Calculated properties

Calculations on Al3Pd4Hf in R-3m (-3% equibiaxial strain in (0001)) with PET-OMAD-S (machine-learned potential) yield a volume per atom of 15 A^3/atom.
Calculations on Ni7PdGe4 in P-3m1 with DFT-PBEsol yield a volume per atom of 12 A^3/atom.
With DFT-PBEsol, we obtain for Co3CrS4 in P-43m a volume per atom of 16 A^3/atom.
Calculations on ordered Zr0.5Ti0.5Ir3 in Fm-3m (-0.8% uniaxial strain parallel to [001]) with DFT-PBEsol yield a volume per atom of 15 A^3/atom.
With DFT-PBEsol, we obtain for Ti3Si4C7 in R3m (external pressure of 1.5 GPa) a volume per atom of 11 A^3/atom.
With MACE-MPA-0 (machine-learned potential), we obtain for AlAuSr2 in R3m a volume per atom of 36 A^3/atom.
With DFT (r2SCAN), we obtain for ZrTiPd2Si2 in R3m (+0.8% biaxial strain in the (11-20) plane) a volume per atom of 18 A^3/atom.
With hybrid DFT (HSE06), we obtain for CaSr5O6 in C2/m (-1% equibiaxial strain in (010)) a volume per atom of 16 A^3/atom.
With EAM (force field), we obtain for Cu4Pt2Ni in R3m a volume per atom of 13 A^3/atom.
When AgCaAs (P-62m) is measured, the volume is 21.32 Å³/atom (diffraction). With DFT (LDA), we obtain for AgCaAs in P63mc a volume per atom of 20 A^3/atom.
Calculations on Sn3P4 in P-43m with hybrid DFT (HSE06) yield a volume per atom of 25 A^3/atom.
Calculations on OsMoTa2 in Fm-3m with PET-OMat-S (machine-learned potential) yield a volume per atom of 16 A^3/atom.
With DFT-PBEsol, we obtain for Ga4Al4P5As3 in P3m1 a volume per atom of 21 A^3/atom.
Calculations on Ni2Mo2Si3Ge in P4mm with DFT (r2SCAN) yield a volume per atom of 13 A^3/atom.
As measured, C2H8FN4O4P (Cc) at ambient pressure has a volume of 9.40 Å³/atom (120 K, diffraction). Calculations on C2H8FN4O4P in Cc (external pressure of 3 GPa) with PET-MAD-S 1.6+D3(BJ) (machine-learned potential) yield a volume per atom of 8 A^3/atom.
With DFT (r2SCAN), we obtain for ZnCa in Pm-3m a volume per atom of 24 A^3/atom.
With HISS, we obtain for LiY2Cu2 in P4/mbm (at 4 GPa) a volume per atom of 21 A^3/atom.
With r²SCAN+rVV10, we obtain for Sb4Se3 in R-3m a volume per atom of 29 A^3/atom.
With DFT-PBEsol, we obtain for PtPdNb6 in Pm-3 a volume per atom of 17 A^3/atom.
Calculations on Pt2SrO6 in P-31m with DFT (LDA) yield a volume per atom of 13 A^3/atom.
Experiment gives C34H42N6NiS4 (P-1) at ambient pressure a volume of 10.96 Å³/atom (296 K, diffraction). Calculations on C34H42N6NiS4 in P-1 (external pressure of 3 GPa) with r²SCAN+D3(BJ) yield a volume per atom of 8 A^3/atom.
Calculations on AlCu4 in P213 (+3% equibiaxial strain in (001)) with DFT (r2SCAN) yield a volume per atom of 12 A^3/atom.
With SOGGA, we obtain for Al4Rh4Ir4CdLi3 in P-43m a volume per atom of 13 A^3/atom.
With rev-vdW-DF2, we obtain for Ta2PtS4Se2 in C2/m (external pressure of 1.5 GPa) a volume per atom of 19 A^3/atom.